Computed values

PBE+D3(BJ) run on rhombohedral TeO3 in R-3c, pressurized to 15 GPa finished: volume = 11 Å³ per atom; vs experiment: TeO3 (R-3c) at ambient pressure: volume 11.27 Å³/atom (diffraction)